{"compound": "MgNaF3", "space_group": "Pnma, #62", "method": "revTPSS", "isotropic shear modulus [GPa]": 43.7, "isotropic Young's modulus [GPa]": 108, "isotropic Poisson's ratio": 0.240, "elastic constant C11 [GPa]": 133, "elastic constant C12 [GPa]": 38.5, "elastic constant C13 [GPa]": 47.5, "lab value": "shear modulus 46.7 GPa (perovskite, 298 K, Voigt-Reuss-Hill average)"}
{"compound": "TiOBr", "space_group": "Pmmn, #59", "method": "B3LYP", "remark": "it relaxed far from the starting structure", "volume [Å³ per atom]": 30, "lab value": "volume 18.77 Å³/atom (diffraction)"}